Nb2ZrSe6 (space group C2/m) was studied in r2SCAN+D3(BJ), where its volumetric mass density equals 5.880 g/cm^3, its average nearest-neighbor distance ⟨d$_{NN}$⟩ equals 2.608 Å, its a-axis lattice constant equals 16.40 Å, its unit-cell parameter b equals 3.575 Å, its length of lattice vector c equals 7.599 Å and its ∠(a, c) of the conventional cell equals 107.9 deg. Within DFT-PBEsol, SnCu$_3$O$_4$ (space group Pmm2, orthorhombic) is found to have a volumetric mass density of 6.219 g/cm^3 and an average nearest-neighbor distance ⟨d$_{NN}$⟩ of 1.952 Å. Mn$_4$C (space group Pm-3m, cubic) was studied in DFT-r2SCAN, where its volumetric mass density equals 6.306 g/cm^3, its average nearest-neighbor distance ⟨d$_{NN}$⟩ equals 2.132 Å, its a-axis lattice constant equals 3.937 Å and its average nearest-neighbor distance at the 6-coordinate C site equals 1.969 Å. In the lab, Mn4C (Pm-3m) shows a = 3.873 Å (X-ray powder diffraction). Ta2Re2Se5Te3 (space group P3m1) was studied in rev-vdW-DF2, where its volumetric mass density equals 9.111 g/cm^3, its average nearest-neighbor distance ⟨d$_{NN}$⟩ equals 2.627 Å, its a-axis lattice constant equals 3.499 Å, its length of lattice vector c equals 25.98 Å and its average nearest-neighbor distance at the 6-coordinate Ta site equals 2.653 Å. ErTl$_3$ (space group Pm-3m, cubic) was studied in DFT-PBEsol, where its volumetric mass density equals 12.45 g/cm^3, its average nearest-neighbor distance ⟨d$_{NN}$⟩ equals 3.326 Å, its a-axis lattice constant equals 4.704 Å and its average nearest-neighbor distance at the 12-coordinate Er site equals 3.326 Å. Experimentally, it has a = 4.661 Å (diffraction). Within DFT-PBEsol, MgTaRh2 (space group Fm-3m) is found to have a volumetric mass density of 11.34 g/cm^3, an average nearest-neighbor distance ⟨d$_{NN}$⟩ of 2.694 Å, an a-axis lattice constant of 6.221 Å and an average nearest-neighbor distance at the 8-coordinate Rh site of 2.694 Å. Within DFT-r2SCAN, TiMoNiCo$_5$ (space group Pmm2, orthorhombic) (remark: doubtful) is found to have a volumetric mass density of 8.874 g/cm^3, an average nearest-neighbor distance ⟨d$_{NN}$⟩ of 2.518 Å, an a-axis lattice constant of 3.576 Å, a unit-cell parameter b of 3.622 Å, a length of lattice vector c of 7.182 Å and an average nearest-neighbor distance at the 12-coordinate Co site of 2.542 Å. TiSeO (space group P31) was studied in DFT-r2SCAN, where its volumetric mass density equals 3.284 g/cm^3, its average nearest-neighbor distance ⟨d$_{NN}$⟩ equals 2.000 Å, its a-axis lattice constant equals 6.202 Å, its length of lattice vector c equals 6.504 Å and its average nearest-neighbor distance at the 2-coordinate Ti site equals 1.805 Å. Within DFT-r2SCAN, PbGe$_8$Si$_3$ (space group P3m1, trigonal) is found to have a volumetric mass density of 5.168 g/cm^3, an average nearest-neighbor distance ⟨d$_{NN}$⟩ of 2.445 Å, an a-axis lattice constant of 4.020 Å, a length of lattice vector c of 20.03 Å and an average nearest-neighbor distance at the 4-coordinate Pb site of 2.607 Å. BaScGeF (space group P4/nmm) was studied in DFT-r2SCAN, where its volumetric mass density equals 4.494 g/cm^3, its average nearest-neighbor distance ⟨d$_{NN}$⟩ equals 2.703 Å, its a-axis lattice constant equals 4.670 Å, its length of lattice vector c equals 9.282 Å and its average nearest-neighbor distance at the 4-coordinate Ge site equals 2.722 Å. Within DFT-r2SCAN, Mg$_4$Hg$_2$S$_5$Se (space group P3m1, trigonal) is found to have a volumetric mass density of 4.205 g/cm^3, an average nearest-neighbor distance ⟨d$_{NN}$⟩ of 2.486 Å, an a-axis lattice constant of 4.109 Å, a length of lattice vector c of 19.92 Å and an average nearest-neighbor distance at the 4-coordinate Mg site of 2.470 Å. Within DFT-r2SCAN, Ta$_2$Ag$_9$Ni (space group I4/mmm, tetragonal) (ordering with I4/mmm symmetry, 67% of pairs unlike) is found to have a volumetric mass density of 11.25 g/cm^3, an average nearest-neighbor distance ⟨d$_{NN}$⟩ of 2.848 Å, an a-axis lattice constant of 5.865 Å and a length of lattice vector c of 23.88 Å. Zr4Ru2NiGa (space group R-3m) was studied in DFT-r2SCAN, where its volumetric mass density equals 8.229 g/cm^3, its average nearest-neighbor distance ⟨d$_{NN}$⟩ equals 2.774 Å, its a-axis lattice constant equals 4.630 Å, its length of lattice vector c equals 22.68 Å and its average nearest-neighbor distance at the 14-coordinate Zr site equals 3.024 Å. Within DFT-r2SCAN, Cu$_2$CdSnTe$_4$ (space group I-4, tetragonal) is found to have a volumetric mass density of 5.965 g/cm^3 and an average nearest-neighbor distance ⟨d$_{NN}$⟩ of 2.637 Å. In the lab, Cu2CdSnTe4 (monoclinic) shows a density of 6.14 g/cm³. MgSc$_2$Rh (space group P4/mmm, tetragonal) was studied in DFT-r2SCAN, where its volumetric mass density equals 4.512 g/cm^3, its average nearest-neighbor distance ⟨d$_{NN}$⟩ equals 2.885 Å, its a-axis lattice constant equals 3.265 Å, its length of lattice vector c equals 7.493 Å and its average nearest-neighbor distance at the 8-coordinate Rh site equals 2.788 Å. SnC$_2$N$_2$O$_2$ (space group P-1, triclinic) was studied in r2SCAN+rVV10, where its volumetric mass density equals 3.236 g/cm^3, its average nearest-neighbor distance ⟨d$_{NN}$⟩ equals 1.342 Å, its a-axis lattice constant equals 4.110 Å, its unit-cell parameter b equals 5.316 Å, its length of lattice vector c equals 9.661 Å and its average distance from the O site to the atoms in its nearest-neighbour shell equals 1.207 Å. CuAu$_6$Al (space group P4/mmm, tetragonal) was studied in DFT-PBEsol, where its volumetric mass density equals 16.47 g/cm^3, its average nearest-neighbor distance ⟨d$_{NN}$⟩ equals 2.822 Å, its a-axis lattice constant equals 4.017 Å, its length of lattice vector c equals 7.948 Å and its average nearest-neighbor distance at the 12-coordinate Cu site equals 2.826 Å. LaFe (space group Cmcm) was studied in DFT-r2SCAN, where its volumetric mass density equals 6.531 g/cm^3, its average nearest-neighbor distance ⟨d$_{NN}$⟩ equals 2.697 Å, its a-axis lattice constant equals 4.399 Å, its unit-cell parameter b equals 12.08 Å, its length of lattice vector c equals 3.728 Å and its average nearest-neighbor distance at the 9-coordinate Fe site equals 2.999 Å. CaCd$_3$Se$_2$Te$_2$ (space group P3m1, trigonal) was studied in DFT-r2SCAN, where its volumetric mass density equals 4.847 g/cm^3, its average nearest-neighbor distance ⟨d$_{NN}$⟩ equals 2.749 Å, its a-axis lattice constant equals 4.534 Å, its length of lattice vector c equals 15.21 Å and its average nearest-neighbor distance at the 4-coordinate Ca site equals 2.999 Å. Within DFT-r2SCAN, NaInS2 (space group I-42d) is found to have a volumetric mass density of 3.175 g/cm^3, an average nearest-neighbor distance ⟨d$_{NN}$⟩ of 2.545 Å, an a-axis lattice constant of 6.477 Å, a length of lattice vector c of 10.07 Å and an average nearest-neighbor distance at the 4-coordinate Na site of 2.770 Å. TiAg6Al6 (space group Immm) was studied in DFT-r2SCAN, where its volumetric mass density equals 6.403 g/cm^3, its average nearest-neighbor distance ⟨d$_{NN}$⟩ equals 2.704 Å, its a-axis lattice constant equals 5.451 Å, its unit-cell parameter b equals 8.798 Å, its length of lattice vector c equals 9.268 Å and its average nearest-neighbor distance at the 10-coordinate Ag site equals 2.726 Å. Ag$_5$Pd$_3$ (space group Amm2, orthorhombic) was studied in DFT-r2SCAN, where its volumetric mass density equals 10.91 g/cm^3, its average nearest-neighbor distance ⟨d$_{NN}$⟩ equals 2.810 Å, its a-axis lattice constant equals 2.842 Å, its unit-cell parameter b equals 5.685 Å, its length of lattice vector c equals 16.18 Å and its average distance from the Pd site to the atoms in its nearest-neighbour shell equals 2.822 Å. Within DFT-HSE06, ordered TiAuAl$_{0.5}$In$_{0.5}$ (space group P-4m2, tetragonal) is found to have a volumetric mass density of 8.954 g/cm^3, an average nearest-neighbor distance ⟨d$_{NN}$⟩ of 2.652 Å, an a-axis lattice constant of 4.356 Å, a length of lattice vector c of 6.173 Å and an average nearest-neighbor distance at the 10-coordinate In site of 2.939 Å. Within DFT-r2SCAN, ordered ZrGe$_{0.5}$Si$_{0.5}$O$_4$ (space group I-4, tetragonal) is found to have a volumetric mass density of 5.583 g/cm^3, an average nearest-neighbor distance ⟨d$_{NN}$⟩ of 1.785 Å, an a-axis lattice constant of 4.812 Å, a length of lattice vector c of 10.56 Å and an average nearest-neighbor distance at the 8-coordinate Zr site of 2.212 Å.